DFT results

formula	space group	case	functional	remark	result	lab value
Pb3Cd4S5Se2	P1	-	DFT-PBEsol	-	theoretical widest gap near the Fermi level 0.669 eV; theoretical gap between filled and empty levels 0.669 eV	-
pyrochlore Tl2Pt2O7	-	Ge replacing Tl, 1 out of 8	hybrid DFT (HSE06)	-	theoretical widest gap near the Fermi level 1.555 eV; theoretical gap between filled and empty levels 0.000 eV	-
Rb2SbF5	Cmcm	-	B3LYP	-	theoretical widest gap near the Fermi level 6.462 eV; theoretical gap between filled and empty levels 6.462 eV	-
HCuTlSeO5	P21/m	-	HISS	not the ground state; doubtful	theoretical widest gap near the Fermi level 4.422 eV	-
YMnGeO5	P-1	Al substituting for Ge, 1 in 4	hybrid DFT (HSE06)	-	theoretical widest gap near the Fermi level 2.502 eV; theoretical gap between filled and empty levels 2.502 eV; net spin moment of the cell 1 μB; largest spin moment on one atom 3.429 μB	-
LaTaO4	Cmc21	-	DFT-PBEsol	-	theoretical widest gap near the Fermi level 3.380 eV; theoretical gap between filled and empty levels 3.380 eV	-
Al4PAsSb2	R3m	neutral antisite Sb on the P sublattice, 32-site supercell	hybrid DFT (HSE06)	-	theoretical widest gap near the Fermi level 1.046 eV; theoretical gap between filled and empty levels 1.046 eV	-
KAuTe2	P4/mbm	As replacing Te, 1 out of 16	GW (G₀W₀@r2SCAN)	-	theoretical widest gap near the Fermi level 1.023 eV; theoretical gap between filled and empty levels 1.023 eV	-
Ga3P2As	P3m1	Si replacing Ga (site 4 of 6), 1 out of 18	DFT (r2SCAN)	-	theoretical widest gap near the Fermi level 1.073 eV; theoretical gap between filled and empty levels 0.000 eV	-
Zn6SSe2Te3	Cm	Sb substituting for Se (site 2 of 2), 1 in 4	r2SCAN+D3(BJ)-ATM	doubtful	theoretical widest gap near the Fermi level 0.573 eV	-
In6GaP3As4	R3m	Si replacing As (site 4 of 4), 1 out of 16	hybrid DFT (HSE06)	-	theoretical widest gap near the Fermi level 0.369 eV; theoretical gap between filled and empty levels 0.000 eV	-
K2MgH4Cr2O10	P-1	-	hybrid DFT (HSE06)	-	theoretical widest gap near the Fermi level 4.436 eV; theoretical gap between filled and empty levels 4.436 eV	-
RuAl2	I4/mmm	Be replacing Al, 1 out of 18	hybrid DFT (HSE06)	-	theoretical widest gap near the Fermi level 0.393 eV; theoretical gap between filled and empty levels 0.000 eV	undoped RuAl2 (Fddd): band gap 0.3 eV (polycrystal, 95% dense, Arrhenius fit of resistivity above 500 K)
BeZn3Te4	P3m1	Sb substituting for Te (site 3 of 4), 1 in 16	DFT (LDA)	-	theoretical widest gap near the Fermi level 1.153 eV; theoretical gap between filled and empty levels 0.000 eV	-
dittmarite-type KH2CoPO5	-	neutral antisite P on the Co sublattice, 40-site supercell	r2SCANh	doubtful	theoretical widest gap near the Fermi level 1.246 eV	-
BaTiP2S8	P-3	As replacing P, 1 out of 6	hybrid DFT (HSE06)	-	theoretical widest gap near the Fermi level 1.485 eV; theoretical gap between filled and empty levels 1.485 eV	-